Q: What does rVV10 give for SbN2Se2 in C2/m?
A: The mean density of states in a window of roughly ±0.4 eV centred on EF is 0.352 states/eV per atom.

Q: What does DFT-PBEsol give for Fe4Ga3Ge in P4/mmm?
A: The magnetization M is 0.20 Bohr magnetons per atom.

Q: What does HSE06+D3(BJ) give for ZrTi2S2Se4 in P3m1?
A: The formation energy is -1.45 eV/atom.

Q: What does DFT (r2SCAN) give for MgZr3Pt2AgAl2 in Amm2?
A: The mass per unit volume is 8.504 g/cm^3, the ⟨dNN⟩ is 2.713 Å, the a-axis length is 3.601 Å, the b is 12.65 Å, the unit-cell parameter c is 7.288 Å and the ⟨dNN⟩ (Ag site, 9-fold coordination) is 2.749 Å.

Q: What does DFT (LDA) give for SnSSe in I212121 (remark: doubtful: it relaxed to a cell whose proportions differ from the given one's by over 8%)?
A: The calculated band gap Eg is 1.13 eV.
As measured, SnSSe (alloy, P-3m1) has a band gap of 1.59 eV (nanostructure, diffuse reflectance).

Task: estimate the DFT (r2SCAN) result for HfTiCoNi intermetallic in Amm2 (at the lattice parameters of HfZrCoNi).
Answer: mean density of states in a window of roughly ±0.2 eV centred on EF 0.920 states/eV per atom and avg. Fermi velocity vF 2.517 10⁵ m/s

Q: What does r²SCAN+D3(BJ)-ATM give for K3BAs2 in C2/c?
A: The highest phonon frequency at q = 0 for the cell used in the calculation is 1003 1/cm.

Task: estimate the hybrid DFT (HSE06) result for NbHfCN in R3m.
Answer: formation energy -1.20 eV/atom

Q: What does DFT (r2SCAN) give for niobium tungsten tin phosphide (NbWSnP) in Imm2?
A: The e-ph coupling constant is 0.193 and the electron MFP at 300 K is 12.57 nm.

Task: estimate the MS-B86bl result for Cs4Cu4Te3Se in Cm (remark: doubtful: it includes the strain energy of another functional's geometry).
Answer: formation energy -0.64 eV/atom

Q: What does hybrid DFT (HSE06) give for Al2BP3 in I-4m2 (strained +6.75% in shear between [001] and [110])?
A: The calculated band gap Eg is 1.33 eV.

Q: What does DFT-PBEsol give for Ga4NP2As in Pm?
A: The formation energy is -0.28 eV/atom.

Task: estimate the DFT-PBEsol result for RhSi2 in Fm-3m.
Answer: formation energy -0.56 eV/atom

Q: What does vdW-DF-cx give for 1T-NbSe2?
A: The lowest zone-centre optic mode frequency (negative when imaginary) is 149.7 1/cm.

Task: estimate the DFT (r2SCAN) result for Mg3SSe2 in P3m1 (remark: without LO-TO splitting).
Answer: highest-frequency Γ mode without LO–TO splitting 383 1/cm

Q: What does PET-OMat-S (machine-learned potential) give for MgTiZn6 intermetallic in P4/mmm (remark: without LO-TO splitting)?
A: The highest-frequency Γ mode without LO–TO splitting is 255 1/cm.